DFT-r2SCAN gives chromium at the cadmium position in stannite copper cadmium germanium selenide [I-42m] (1 in 4) a unit-cell edge length a of 5.780 Å, a unit-cell parameter c of 10.94 Å, an average distance from the dopant site to its 4 nearest neighbors of 2.535 Å and a ΔV_atom/V_atom of -1.036 %. DFT-r2SCAN predicts that a neutral vacancy on the oxygen sublattice (site 1 of 3) in YCrO4F [C2/m] (28-atom cell) has a net μ_spin per cell of 2 μB and a maximum spin magnetic moment on a single atom of 1.434 μB. DFT-r2SCAN predicts that Sc4As2PSe [P4/mmm] has a density of 4.569 g/cc, a ⟨d_NN⟩ of 2.713 Å, a unit-cell edge length a of 5.426 Å, a unit-cell parameter c of 5.427 Å, a mean interatomic distance between arsenic and its 6 nearest neighbouring atoms of 2.713 Å and a mean interatomic distance between phosphorus and its 6 nearest neighbouring atoms of 2.713 Å. r2SCAN+SOC predicts that aluminum at the gallium position in LaPd2Ga [R-3m] (1 in 8) has an electronic density of states near the Fermi level (within about 0.4 eV) of 0.532 states/eV per atom. PBEsol+DMFT predicts that beryllium at the aluminum position in MnAl (manganese aluminum) [Pm-3m] (1 in 16) has a long-time d-shell moment in the paramagnet (maximum over sites) of 2.592 μB and a max. d-shell μ_inst of 2.981 μB. DFT-HSE06 gives gold at the indium position (site 1 of 2) in monoclinic indium orthovanadate [C2/m] (1 in 4) a calculated largest spacing between adjacent energy levels near the Fermi level of 2.089 eV, a calculated occupied-unoccupied gap of 2.089 eV, a net μ_spin per cell of 2 μB and a maximum spin magnetic moment on a single atom of 0.984 μB. DFT-HSE06 predicts that platinum at the silver position (next to 2 Ag and 11 Co) in Co5NiAg2 [Cm] (1 in 6) (remark: doubtful: it includes the strain energy of another functional's geometry) has an energy of substitution of -1.57 eV. DFT-HSE06 gives the (100) BaSF surface [C2/m] (8.8 Å film) a calculated bandgap energy of 2.77 eV. In the lab, bulk BaSF (C2/m) shows a band gap of 2.7 eV (optical reflectance). optB88-vdW predicts that the (010) surface of LiSnBr3 [P21/m] (8.6 Å film) has an ionization energy of 6.48 eV. DFT-PBEsol gives the (100) MgZr3N4 surface [I4/mmm] (6.8 Å film) a γ_surf of 1.51 J m⁻². DFT-PBEsol gives MnRhNiGa [F-43m] an electronic density of states near the Fermi level (within about 0.4 eV) of 0.585 states/eV per atom, a spin polarization around the Fermi energy of -12.86 % and a maximum spin magnetic moment on a single atom of 3.476 μB. DFT-PBEsol predicts that Sc6Se2TeS3 [C2] has a cell volume per atom of 19.2 Å3/atom. sX-LDA predicts that CaAg2SnS4 [I-42m] has a calculated E_g (direct) of 1.912 eV. r2SCAN+rVV10 gives the (100) KNa2P surface [Pmmn] (19.6 Å film) an ionization energy of 3.30 eV. DFT-HSE06 gives the (10-10) MgYRh surface [P-62m] (18.8 Å film) (remark: doubtful: it includes the strain energy of another functional's geometry) a γ_surf of 1.16 J m⁻². DFT-HSE06 gives the (11-20) NaBC surface [P63/mmc] (7.0 Å film) a ⟨d_NN⟩ of 1.839 Å, a z_max − z_min of the slab's atomic positions of 6.994 Å and a minimum distance between any two atoms of 1.408 Å. DFT-r2SCAN predicts that chlorine at the sulfur position in Y6ZnTe3S2 [C2/m] (1 in 6) has an energy of substitution of 1.51 eV. vdW-DF3-opt1 gives the (010) MgZn2O3 surface [Pmn21] (9.6 Å film) an ionization energy of 5.24 eV. MS-B86bl predicts that tungsten at the niobium position (next to 3 C and 3 N) in Zr3Nb2CN4 [Cm] (1 in 6) (remark: doubtful: it includes the strain energy of another functional's geometry) has an energy of substitution of 1.91 eV. DFT-HSE06 predicts that La substituting for Ba in Ba2TiRuO6 [Cmmm] (1 in 6) (remark: doubtful: it includes the strain energy of another functional's geometry) has an energy of substitution of -2.60 eV. DFT-PBEsol predicts that a neutral vacancy on the tin sublattice (next to 1 Ge and 3 Si) in Sn3Ge3Si10 [Cm] (32-atom cell, from the pure elements) has an E_f of 2.99 eV. vdW-DF-cx predicts that IrCoNi2Al4 [I4mm] (remark: doubtful: it includes the strain energy of another functional's geometry) has a formation energy from the elements of -0.69 eV/atom. DFT-r2SCAN gives the (110) surface of Zr4Ag [I4/m] (5.0 Å film) a ⟨d_NN⟩ of 2.816 Å, a z_max − z_min of the slab's atomic positions of 3.307 Å and a minimum distance between any two atoms of 2.800 Å. DFT-PBEsol gives VMoN [P4/nmm] an electronic density of states near the Fermi level (within about 0.2 eV) of 0.538 states/eV per atom. DFT-HSE06 gives the (100) surface of HfMn2P2 [I4/mmm] (5.7 Å film) a calculated bandgap energy of 0.00 eV. r2SCAN+rVV10 gives Cr5Fe3 [Cmmm] an electronic density of states near the Fermi level (within about 0.2 eV) of 0.629 states/eV per atom, a spin polarization around the Fermi energy of 17.27 % and a maximum spin magnetic moment on a single atom of 2.681 μB. HISS predicts that the (110) AcSCl surface [F-43m] (12.3 Å film) has a calculated E_g (direct) of 4.603 eV. PET-OMAD-S (machine-learned potential) gives Zr6Ru2PtSi6 [Immm] a K_0 of 156 GPa. DD-r2SCANH predicts that Cd3Hg2ZnS6 [P3m1] has a calculated largest spacing between adjacent energy levels near the Fermi level of 1.563 eV and a calculated occupied-unoccupied gap of 1.563 eV. PBEsol+SOC gives a (0001) film of Pt3Au2 (about 12 Å thick ({111} on the underlying cubic axes), with Cu for the outermost Pt) (remark: doubtful) a vacuum work function of 4.78 eV. r2SCAN+SOC gives a neutral hydrogen interstitial in Pd12In3Sb [P4/mmm] (32-atom cell) an electronic density of states near the Fermi level (within about 0.4 eV) of 0.522 states/eV per atom. DFT-r2SCAN gives the (0001) CrPd3Cu3 surface [P63/m] (11.0 Å film) (remark: not the ground state) a γ_surf of 1.44 J m⁻².